{"compound": "W3Nb2", "space_group": "R-3m, No. 166", "method": "PBEsol", "bulk modulus [GPa]": 262}
{"compound": "Cs3KI4", "space_group": "Pm-3m", "method": "PBEsol", "bulk modulus [GPa]": 10}
{"compound": "HfWAlC", "space_group": "P-6m2, No. 187", "method": "PET-OMAD-S (machine-learned potential)", "bulk modulus [GPa]": 170}
{"compound": "InGaN2", "space_group": "R3m", "method": "PBEsol", "bulk modulus [GPa]": 155}
{"compound": "rock-salt NbC", "space_group": "Fm-3m", "system": "at 4 GPa", "experiment": "NbC (Fm-3m) at ambient pressure: bulk modulus 300 GPa (ultrasonic)", "method": "PBEsol", "bulk modulus [GPa]": 339}
{"compound": "rock-salt BaS", "system": "+0.5% (001) biaxial strain", "experiment": "unstrained BaS (Fm-3m): bulk modulus 39.42 GPa (powder)", "method": "PBEsol", "bulk modulus [GPa]": 45}
{"compound": "NbRuPtCu", "space_group": "P4mm, No. 99", "method": "PET-MAD-S 1.6 (machine-learned potential)", "bulk modulus [GPa]": 209}
{"compound": "alpha-Sc", "experiment": "bulk modulus 56.6 GPa (hexagonal)", "method": "PET-OMAD-S (machine-learned potential)", "bulk modulus [GPa]": 48}
{"compound": "Li2CuPb", "space_group": "F-43m, No. 216", "system": "with the lattice vectors of Li2CuSn", "method": "LDA", "bulk modulus [GPa]": 82}
{"compound": "Sr2CaNBi", "space_group": "P4/mmm", "method": "PET-OMAD-S (machine-learned potential)", "bulk modulus [GPa]": 47}
{"compound": "K2MgZnF6", "space_group": "Fm-3m, No. 225", "method": "LDA", "bulk modulus [GPa]": 91}
{"compound": "B2 AuZn", "experiment": "bulk modulus 131.5 GPa (single crystal, from measured elastic constants)", "method": "PBE", "bulk modulus [GPa]": 118}